First-principles data

| formula | symmetry | functional | remark | result | measured |
|---|---|---|---|---|---|
| ordered MgS0.75Te0.25 | #156 | GGA-PBEsol | without LO-TO splitting | highest zone-center phonon 381 cm-1 | - |
| Nb2AlC MAX phase | #194 | PET-OMAD-S (machine-learned potential) | - | volume 14 Å³/atom | - |
| Cs2CdSnCl6 | P4/mmm | PET-OMAD-S (machine-learned potential) | - | volume 31 Å³/atom | - |
| rock-salt indium mononitride | - | r²SCAN | - | volume 13 Å³/atom | InN (P63mc): volume = 15.39 Å³/atom (diffraction) |